First-principles data

- AgLaSe4Sr2 (space group P2/m): DFT (PBEsol) calculated Eg 0.75 eV
- titanium dibromide (space group R3m), constrained to the TiCl2 lattice: r2SCAN+D3(BJ) (remark: without LO-TO splitting) maximum zone-center phonon frequency (no LO-TO splitting) 367 cm-1
- RhZnZr2 (space group Fm-3m): hybrid DFT (HSE06) elastic constant C44 8.85 GPa, Poisson's ratio (Voigt–Reuss–Hill average) 0.448, polycrystalline P-wave velocity 4.489 km s⁻¹, polycrystalline shear wave velocity 1.383 km s⁻¹, Debye temperature from elastic constants 178.6 K
- HfPt7 (space group Fm-3m): MACE-MPA-0 (machine-learned potential) bulk modulus B 241 GPa
- body-centered tetragonal indium, +0.8% [110] uniaxial strain: DFT (PBEsol) N(E) within ~0.2 eV of EF 0.419 states/eV per atom, ⟨vF⟩ 15.84 10⁵ m/s, intraband plasma frequency ωp (isotropic average) 10.48 eV, direction-averaged resistivity scaling figure of merit (ρ0λ) 7.368 10⁻¹⁶ Ω m², elastic strain energy 0.293 meV per atom, axial stress under uniaxial loading (tensile positive) 0.375 GPa [measured: unstrained In (I4/mmm): plasma energy = 10.9 eV (unrestricted Drude plus two-Lorentz fit)]
- Al4Ga3InN8 (space group R3m): MACE-MPA-0 (machine-learned potential) formation energy per atom -0.88 eV atom⁻¹
- HfN6Zr5 (space group P-6m2): DFT (PBEsol) cell volume per atom 11.7 Å³/atom
- Ba2GaSi3 (space group Pmm2): PET-OMAD-S (machine-learned potential) lowest zone-center optical phonon frequency (negative if imaginary) -66.98 cm-1
- CuNbRu2W2 (space group P4mm): DFT (PBEsol) cell volume per atom 14.6 Å³/atom
- GaHg2Y3 (space group P4/mmm), constrained to the Y3Au2Ga lattice: rev-vdW-DF2 N(E) within ~0.2 eV of EF 0.959 states/eV per atom
- Nb5Ta (space group Cmmm): HISS N(E) within ~0.2 eV of EF 1.123 states/eV per atom, G_VRH 36.53 GPa, Young's modulus (Voigt–Reuss–Hill average) 103.1 GPa, Poisson's ratio (Voigt–Reuss–Hill average) 0.411, polycrystalline P-wave velocity 4.917 km s⁻¹, polycrystalline shear wave velocity 1.915 km s⁻¹
- Au4Pt (space group I4/m), (100) in-plane biaxial strain of -1.5%: DFT (r2SCAN) c-axis lattice parameter 4.044 Å, ρ_calc 19.30 g/cm^3, mean NN distance 2.840 Å, distance from platinum to the closest atom in its first coordination shell 2.845 Å, largest Pt–ligand distance in the first coordination shell 2.914 Å, ε⊥ (normal to the (100) plane) 2.461 %
- Ba4Cu (space group Pm-3m), constrained to the Ba4Pt lattice: hybrid DFT (HSE06) (remark: without LO-TO splitting) maximum zone-center phonon frequency (no LO-TO splitting) 123 cm-1
- Ta2Nb2S7Se (space group P3m1): r2SCAN+rVV10 (remark: without LO-TO splitting) maximum zone-center phonon frequency (no LO-TO splitting) 409 cm-1
- AgC2CuN2O2 (space group C2/m): rVV10 cell volume per atom 14.8 Å³/atom
- Ga4SSe2Te (space group Pm): rVV10 formation energy per atom -0.53 eV atom⁻¹
- CuLuNiZn (space group R3m): DFT (PBEsol) Debye temperature from elastic constants 272.9 K
- Al2CV6 (space group Immm): PET-OMat-S (machine-learned potential) (remark: doubtful; without LO-TO splitting) maximum zone-center phonon frequency (no LO-TO splitting) 713 cm-1
- Hf3O12SnZn4 (space group P-1): hybrid DFT (HSE06) calculated Eg 4.27 eV
- BiIn2P (space group P-4m2): DFT (r2SCAN) ρ_calc 6.163 g/cm^3, mean NN distance 2.685 Å, average distance from P to its 4 nearest neighbors 2.627 Å, average distance from Bi to its 4 nearest neighbors 2.861 Å
- Hf2InC MAX phase (space group P63/mmc), at 12 GPa: MS0 N(E) within ~0.2 eV of EF 0.228 states/eV per atom
- Cd3Hg3Se2Te2S2 (space group Cm): r2SCAN+rVV10 ΔE_mix vs. Cm Cd3Hg3Se2Te4 and Cm Cd3Hg3Se2S4 11.03 meV per atom
- monoclinic silver(I) carbonate, under an applied pressure of 5 GPa: DFT (r2SCAN) lowest zone-center optical phonon frequency (negative if imaginary) 21.10 cm-1
- AlNi2Zr (space group P6_3/mmc): DFT (PBEsol) resistivity ρ at 300 K 21.9 μΩ·cm